- orthorhombic Cu₂ZnSiSe₄: r²SCAN calculated smallest direct band-gap energy E_g,dir 0.91 eV [experiment: smallest direct gap = 2.35 eV (wurtz-stannite, 300 K)]
- Na₂ZrS₃ in C2/m, no. 12: HSE calculated smallest direct band-gap energy E_g,dir 2.85 eV, calculated band gap including spin-orbit coupling 2.68 eV
- SrGa₂Ge₂O₈ in C2/c, no. 15: HSE calculated smallest direct band-gap energy E_g,dir 5.18 eV
- TlNdTe₄ in P4/nbm, no. 125: HSE06+D3 (remark: 4f levels left out) calculated smallest direct band-gap energy E_g,dir 1.63 eV, calculated band gap including spin-orbit coupling 0.47 eV
- Cs₃AcF₆ in P2₁/c, no. 14: HSE calculated smallest direct band-gap energy E_g,dir 7.52 eV
- SiSe₂ in P3̄m1, no. 164: HSE calculated smallest direct band-gap energy E_g,dir 1.78 eV
- CsAgO in I4/mmm, no. 139: HSE calculated smallest direct band-gap energy E_g,dir 2.72 eV, calculated band gap including spin-orbit coupling 2.71 eV, density 5.11 g/cm^3, formation energy with respect to competing phases -90 meV atom⁻¹ [experiment: CsAgO (KAgO type, I-4): density = 5.26 g/cm³ (X-ray density)]
- CuPS₃ in P4₂/mnm, no. 136: HSE calculated smallest direct band-gap energy E_g,dir 2.35 eV [experiment: band gap = 2.2 eV (298 K, UV-vis diffuse reflectance)]
- NaBa₃SbO₆ in R3̄c, no. 167: HSE calculated smallest direct band-gap energy E_g,dir 4.84 eV, calculated band gap including spin-orbit coupling 4.69 eV
- Dy₅Si₂BO₁₃ in Pm, no. 6: HSE (remark: 4f levels left out) calculated smallest direct band-gap energy E_g,dir 6.28 eV, calculated band gap including spin-orbit coupling 6.24 eV
- Rb2TeCl4 in I4/mmm: HSE calculated smallest direct band-gap energy E_g,dir 3.18 eV, calculated band gap including spin-orbit coupling 3.09 eV
- LaMoO₄ in P2₁/c, no. 14: HSE calculated smallest direct band-gap energy E_g,dir 1.61 eV, density 6.22 g/cm^3, formation energy with respect to competing phases 84 meV atom⁻¹
- Y2Zr2O7 in Fd-3m: HSE calculated smallest direct band-gap energy E_g,dir 4.43 eV
- LaY7O12 in C2/c: HSE calculated smallest direct band-gap energy E_g,dir 5.61 eV
- BaB₂S₃O₁₃ in Pnma, no. 62: HSE calculated smallest direct band-gap energy E_g,dir 8.55 eV
- AgCuZnGeTe₄ in I4̄, no. 82: HSE calculated smallest direct band-gap energy E_g,dir 0.42 eV, density 5.84 g/cm^3, formation energy with respect to competing phases 20 meV atom⁻¹
- SrLaScO₄ in Cmc2₁, no. 36: HSE calculated smallest direct band-gap energy E_g,dir 5.42 eV, density 5.42 g/cm^3, formation energy with respect to competing phases 34 meV atom⁻¹
- GdO(NO₃) in Aem2, no. 39: HSE calculated smallest direct band-gap energy E_g,dir 4.82 eV
- WO3 in R3c: HSE calculated smallest direct band-gap energy E_g,dir 3.53 eV [experiment: WO3 (P21/c): smallest direct gap = 3.5 eV (direct optical gap, photoelectrochemical)]
- monoclinic Sr₂FeWO₆: r2SCAN+U calculated smallest direct band-gap energy E_g,dir 1.65 eV
- NaTbSe₄ in P4/nbm, no. 125: HSE (remark: 4f levels left out) calculated smallest direct band-gap energy E_g,dir 2.27 eV, calculated band gap including spin-orbit coupling 1.13 eV
- BeAl₂SiN₄ in Pc, no. 7: HSE calculated smallest direct band-gap energy E_g,dir 6.54 eV
- Mg₂TeO₅ in C2/c, no. 15: HSE calculated smallest direct band-gap energy E_g,dir 4.64 eV, calculated band gap including spin-orbit coupling 4.48 eV
- RbGaSe₃ in P2₁/c, no. 14: HSE calculated smallest direct band-gap energy E_g,dir 2.63 eV
- Ag₂CdSiSe₄ in I4̄2m, no. 121: HSE06+D3 calculated smallest direct band-gap energy E_g,dir 1.56 eV, calculated band gap including spin-orbit coupling 1.48 eV, density 5.66 g/cm^3, formation energy with respect to competing phases 24 meV atom⁻¹
- MnVOF₅·4H₂O in P2₁, no. 4: r2SCAN+U+rVV10 calculated smallest direct band-gap energy E_g,dir 0.67 eV
- KCuSe in P6₃/mmc, no. 194: HSE calculated smallest direct band-gap energy E_g,dir 1.42 eV
- CsTeF5 in Pbcm: HSE calculated smallest direct band-gap energy E_g,dir 6.92 eV, calculated band gap including spin-orbit coupling 6.84 eV
- LiMoO2 in P-1: r²SCAN calculated smallest direct band-gap energy E_g,dir 1.32 eV
- Sr₃Ga₃Ge₂SbO₁₄ in P321, no. 150: HSE calculated smallest direct band-gap energy E_g,dir 5.16 eV, calculated band gap including spin-orbit coupling 5.04 eV
- Mg₂GeO₄ in I4/mmm, no. 139: HSE calculated smallest direct band-gap energy E_g,dir 4.95 eV, calculated band gap including spin-orbit coupling 4.33 eV [experiment: Mg2GeO4 (spinel, Fd-3m): optical gap = 5.1 eV (film, spectroscopic ellipsometry)]
- NaGeTaO₅ in C2/c, no. 15: HSE calculated smallest direct band-gap energy E_g,dir 5.13 eV, calculated band gap including spin-orbit coupling 5.11 eV